Calculated properties

- Hf5Ni in P2/m: r2SCAN meta-GGA atomic volume 20.1 Å3/atom
- Cu5Zn4Sn in P4/mmm: r2SCAN+D3(BJ) atomic volume 13.2 Å3/atom
- Pd8Au2Te in C2/m: PET-MAD-S 1.6 (machine-learned potential) atomic volume 16.0 Å3/atom
- HfPtPd2 in I4/mmm: r2SCAN+D3(BJ) atomic volume 15.8 Å3/atom
- Zr2WSi2 in P4/mbm: OFR2 atomic volume 16.8 Å3/atom
- Y3Au2Ag3 in P-62m: PET-OMat-S (machine-learned potential) atomic volume 23.0 Å3/atom
- Rb2K2AuBr2Cl in P2/m: DFT-LDA atomic volume 33.8 Å3/atom
- Ba5Mg in C2/m: r2SCAN meta-GGA atomic volume 57.9 Å3/atom
- WCo3 in I4/mmm: DFT (PBEsol) atomic volume 11.2 Å3/atom; vs measured: WCo3 (P63/mmc): volume 11.69 Å³/atom (diffraction)
- GdTlSe2 in R-3m: PET-OMat-S (machine-learned potential) atomic volume 30.1 Å3/atom
- Cr3MoC2 in Fmm2: SevenNet-l3i5 (machine-learned potential) atomic volume 9.7 Å3/atom
- Hf5Fe4Cu in P4/mmm: r2SCAN meta-GGA atomic volume 15.5 Å3/atom
- MgZrPdAg in F-43m: r2SCAN+SOC atomic volume 18.1 Å3/atom
- HfTiN2 in Pmmn: DFT (PBEsol) atomic volume 10.4 Å3/atom
- Sn3GeS4Se2Te2 in Cm: r2SCAN+D3(BJ) atomic volume 26.1 Å3/atom
- AuCu4MgZn3 in Fmm2: r2SCAN meta-GGA atomic volume 13.6 Å3/atom